Simulation summary

Task: estimate the r2SCAN+U result for Sr3Fe3NbSi2O14 in P321.
Answer: bulk elastic modulus 96 GPa

Task: estimate the GW (G0W0@r2SCAN) result for SmSF in P4/nmm (remark: 4f levels left out).
Answer: calculated minimum direct energy gap 2.88 eV, QP weight at the VBM 0.79 and quasiparticle weight at the conduction band minimum 0.82
Experimentally, it has a band gap of 2.53 eV (optical absorption edge).